G0W0 with spin-orbit coupling predicts that CdBeS<sub>2</sub> (space group I-42d) has a calculated bandgap of 3.99 eV.

DFT-HSE06 gives Ba<sub>5</sub>Ta<sub>4</sub>O<sub>15</sub> (space group R-3m) a calculated bandgap of 4.40 eV. Measurements on Ba5Ta4O15 (P-3m1) find an optical gap of 4.06 eV (undoped).

DFT-HSE06 gives PbSn3O8 (space group Cmmm) a calculated bandgap of 1.99 eV.

DFT-HSE06 gives ScNb<sub>3</sub>O<sub>6</sub> (space group P6<sub>3</sub>/mcm) a calculated bandgap of 1.64 eV.

DFT-HSE06 predicts that SnSeS (space group P3m1) has a calculated bandgap of 1.67 eV. Experimentally, SnSeS (alloy, P-3m1) has a band gap of 1.59 eV (nanostructure, diffuse reflectance).

DFT-HSE06 predicts that Ba2As2O7 (space group Pnma) has a calculated bandgap of 5.67 eV.

HSEsol predicts that Zn23Be8PtTe32 (space group P-42m) has a calculated bandgap of 0.80 eV.

HSE06+D3 gives NaLiIn<sub>2</sub>Te<sub>4</sub> (space group I-4) a calculated bandgap of 2.36 eV.

DFT-r2SCAN predicts that SrIr<sub>3</sub>Ge<sub>3</sub> (space group I4/mmm) has a calculated bandgap of 0.00 eV.

DFT-r2SCAN predicts that SrSmCuS<sub>3</sub> (space group Pnma) (remark: 4f levels left out) has a calculated bandgap of 1.46 eV.

DFT-r2SCAN predicts that Zr2W3Re (space group Pmma) has a calculated bandgap of 0.00 eV.

DFT-HSE06 gives SrCrN<sub>2</sub> (space group P2<sub>1</sub>/c) a calculated bandgap of 1.21 eV.

DFT-r2SCAN gives NdAgO2 (space group R-3m) (remark: 4f levels left out) a calculated bandgap of 3.01 eV.

DFT-HSE06 predicts that DyHoErYO<sub>6</sub> (space group Ibca) (remark: 4f levels left out) has a calculated bandgap of 5.51 eV.

DFT-HSE06 predicts that TiSi<sub>2</sub>O<sub>6</sub> (space group Pbca) has a calculated bandgap of 5.18 eV.

DFT-HSE06 gives BaCa<sub>2</sub>Cl<sub>6</sub> (space group P-31m) a calculated bandgap of 7.00 eV.

DFT-HSE06 gives Sm3AsS3 (space group R3c) (remark: 4f levels left out) a calculated bandgap of 1.28 eV.

DFT-HSE06 gives CoInTe<sub>2</sub> (space group C2) a calculated bandgap of 0.62 eV.

r2SCANh gives CaLu<sub>2</sub>O<sub>4</sub> (space group Fd-3m) a calculated bandgap of 5.18 eV.

HSEsol gives 3R-CuScO<sub>2</sub> a calculated bandgap of 3.56 eV. Measurements on it find an optical gap of 3.88 eV (3-layer polytype, powder, UV-vis absorption spectra).

r2SCAN+rVV10 gives LaAlN<sub>2</sub> (space group Pmmn) (nonmagnetic calculation) a calculated bandgap of 0.75 eV.

DFT-r2SCAN gives BiBeO(PO<sub>4</sub>) (space group P2<sub>1</sub>/c) a calculated bandgap of 3.30 eV.

DFT-HSE06 predicts that RbHfAsSe (space group P2<sub>1</sub>/m) has a calculated bandgap of 0.89 eV.

DFT-HSE06 gives SrPt<sub>4</sub>P<sub>6</sub> (space group C2/m) a calculated bandgap of 0.64 eV.